DFT results

Q: What does PET-MAD-S 1.6+D3(BJ) (machine-learned potential) give for trigonal CdHg5S4Te2 (space group P3m1)?
A: The V/N is 28 Å3/atom.

Q: What does r2SCAN+rVV10 give for monoclinic Ca2La2CuAgP4 (space group Cm)?
A: The V/N is 24 Å3/atom.

Q: What does SCAN give for hexagonal HfTi2 (space group P-6m2)?
A: The V/N is 18 Å3/atom.

Q: What does HSE06 give for CaBr2 (space group Fm-3m)?
A: The V/N is 30 Å3/atom.
Experimentally, CaBr2 (Pnnm) has a volume of 32.74 Å³/atom (diffraction).

Task: estimate the SOGGA result for orthorhombic La2ZnCd (space group Pmm2).
Answer: V/N 25 Å3/atom

Task: estimate the r²SCAN result for trigonal Cd3HgSTe3 (space group P3m1) (uniaxial strain ∥ [11-20]: -0.5%).
Answer: V/N 33 Å3/atom

Task: estimate the r²SCAN result for rhombohedral Al5B2P2N5 (space group R3m).
Answer: V/N 11 Å3/atom

Q: What does r2SCAN+D4+SOC give for monoclinic La4S4TeSe (space group C2/m)?
A: The V/N is 34 Å3/atom.

Q: What does r²SCAN give for In2Ga3AlAs6 (space group P3m1)?
A: The V/N is 25 Å3/atom.

Q: What does rMS-RPBEl give for cubic TaNi2Sn (space group Fm-3m)?
A: The V/N is 14 Å3/atom.

Q: What does PBEsol give for trigonal Hf4Si2CN (space group P-3m1)?
A: The V/N is 15 Å3/atom.

Task: estimate the rVV10 result for hexagonal zirconium disulphide (space group P63mc) (uniaxial strain ∥ [11-20]: +2%).
Answer: V/N 24 Å3/atom